r²SCAN+rVV10 run on Bi2O2(SO4) (space group C2/c) finished: formation energy = -1.55 eV atom⁻¹
r2SCAN run on rhombohedral Ge5Te6 (space group R-3m) finished: formation energy = -0.02 eV atom⁻¹
r²SCANh run on tetragonal Al2CTe (space group I-42d) finished: formation energy = -0.28 eV atom⁻¹
r²SCAN+rVV10 run on trigonal AgTi6S12 (space group P-31m) finished: formation energy = -1.45 eV atom⁻¹
r²SCAN+U run on orthorhombic In11VMo12O48 (space group Cmmm) finished: formation energy = -1.98 eV atom⁻¹
r2SCAN run on CdZn2Te3 (space group Cc) finished: formation energy = -0.56 eV atom⁻¹
r²SCAN+U run on Cu11Mn13O32 (space group C2/m) finished: formation energy = -1.50 eV atom⁻¹
r²SCAN+rVV10 run on SrZnO2 (space group Pnma) finished: formation energy = -2.38 eV atom⁻¹
HSE06+D3 run on rhombohedral K4CdAs2 (space group R-3m) finished: formation energy = -0.46 eV atom⁻¹
r2SCAN run on Mg2Ag5Al (space group Pbam) finished: formation energy = -0.14 eV atom⁻¹
r2SCAN run on monoclinic Nb2Cr2C3 (space group C2/m) finished: formation energy = -0.38 eV atom⁻¹
r²SCAN+U run on monoclinic Cu15Mg8NiO32 (space group C2/m) finished: formation energy = -1.25 eV atom⁻¹
r2SCAN run on tetragonal La16NiSi11 (space group P-4) finished: formation energy = -0.69 eV atom⁻¹
r2SCAN run on orthorhombic Al4CO4 (space group Cmc2_1) finished: formation energy = -2.51 eV atom⁻¹; vs measured: formation enthalpy -2303 kJ/mol (powder, 298.15 K, vapour pressure measurements)
r2SCAN run on rhombohedral Ba12MgAu7 (space group R-3) finished: formation energy = -0.55 eV atom⁻¹
r²SCAN+rVV10 run on monoclinic CsSb2O4(PO4) (space group C2/m) finished: formation energy = -1.98 eV atom⁻¹